We ran LDA on a sheet of Sb2SeTe2 (R-3m) (3 layers) and found that its calculated band gap Eg is 0.35 eV. When bulk Sb2SeTe2 (alloy, R-3m) is measured, the band gap is 0.38 eV (4.2 K, infrared transmission).
We ran PET-OMat-S (machine-learned potential) on Pb6C4SnGe (C2, monoclinic) and found that its atomic volume is 24.4 A^3/atom.
We ran MACE-MPA-0 (machine-learned potential) on LaNO4 (I4_1/amd, tetragonal) and found that its compression modulus is 90 GPa.
When the (001) face of KSbS2 (C2/c, monoclinic) (thickness t = 5.9 Å) is calculated with r²SCAN+rVV10 (remark: doubtful: it includes the strain energy of another functional's geometry), the surface formation energy is 0.22 J/m2.
When barium zirconium germanide (BaZrGe2) (Pmn2_1, orthorhombic) is calculated with PBE (remark: doubtful: it includes the strain energy of another functional's geometry), the enthalpy of formation is -0.48 eV per atom.
When a free-standing 2D crystal of aluminum chloride (C2/m, monoclinic) (2-layer stack) is calculated with TPSS, the calculated Eg (direct) is 5.718 eV.
When the (11-20) surface of PtNi2CuAl6 (P3m1) (4.1 Å film) is calculated with r2SCAN, the vacuum work function is 4.68 eV.
We ran r2SCAN on the (110) face of aluminum (Fm-3m, cubic) (thickness t = 14.2 Å) and found that its mean density of states in a window of roughly ±0.2 eV centred on EF is 0.387 states/eV per atom.
We ran PBE on I_Te in Cd2BaCTe (P3m1, trigonal) (site fraction 1/6) (remark: doubtful: the moment doesn't fit the electron count, so bands are partly filled on this k-mesh) and found that its total magnetic moment per cell is 0.556 Bohr magnetons and its largest atomic spin magnetic moment is 0.015 Bohr magnetons.
When Ba4Pt2LiAuAs4 (Imm2) is calculated with PET-MAD-S 1.6 (machine-learned potential), the vt (polycrystal) is 1.996 km/s and the Debye temperature (elastic) is 222.0 K.
We ran r2SCAN on cesium cobalt nickel chloride (Cs2CoNiCl6) (P-3m1, trigonal) and found that its atomic volume is 27.0 A^3/atom.
We ran PBE on the (10-10) face of α-quartz silica (thickness t = 15.9 Å) and found that its mean distance to the closest neighbouring atom is 1.601 Å, its distance between the top and bottom atomic planes of the slab is 14.92 Å and its shortest interatomic distance is 1.539 Å.
When oldhamite (calcium sulfide) is calculated with HSE06, the calculated Eg (direct) is 4.277 eV. In the lab, CaS (Fm-3m) shows a smallest direct gap of 5.3 eV.
We ran r2SCAN on the (11-20) surface of Ta2AsP (P-6m2) (5.0 Å film) and found that its surface formation energy is 2.11 J/m2.
When ordered Sc0.75In0.25N (R-3m, rhombohedral) is calculated with PBEsol, the a-axis lattice constant is 3.202 Å and the cell parameter along the c axis is 31.04 Å.
We ran SCAN on PtIrPd2Ge2Si2 (Pm) (remark: doubtful: it includes the strain energy of another functional's geometry) and found that its enthalpy of formation is -0.62 eV per atom.
We ran PBE on the (001) face of ordered W0.5Mo0.5 (Imma, orthorhombic) (thickness t = 4.4 Å) and found that its calculated band gap Eg is 0.00 eV.
When Sn (Imma) is calculated with AM05, the mean density of states in a window of roughly ±0.2 eV centred on EF is 0.493 states/eV per atom and the average Fermi velocity is 12.46 10⁵ m/s.
We ran HSEsol on the (010) face of tin lead sulfide (SnPb2S3) (Immm, orthorhombic) (thickness t = 8.8 Å) and found that its EA is 3.44 eV.
When a sheet of 3R-WS2 (R3m) (3 layers) is calculated with LDA+SOC (remark: doubtful), the EA is 4.31 eV.
We ran revPBE+D3(BJ) on ordered Cd0.75Zn0.25Te (Cm, monoclinic) (remark: doubtful: it includes the strain energy of another functional's geometry) and found that its enthalpy of formation is -0.28 eV per atom.
When neutral Ta_i in cubic potassium tantalate (40 atoms per supercell) is calculated with revPBE (remark: doubtful: the moment doesn't fit the electron count, so bands are partly filled on this k-mesh), the total magnetic moment per cell is 1.964 Bohr magnetons and the largest atomic spin magnetic moment is 1.119 Bohr magnetons.
When the (11-20) face of ordered Sn0.25Si0.75C (P3m1, trigonal) (thickness t = 8.0 Å) is calculated with HSE06, the EA is 4.24 eV.
We ran r2SCAN on potassium iron arsenide (KFe2As2) (I4/mmm, tetragonal) and found that its mean density of states in a window of roughly ±0.4 eV centred on EF is 0.635 states/eV per atom, its spin polarization near EF is -45.95 % and its largest atomic spin magnetic moment is 1.241 Bohr magnetons.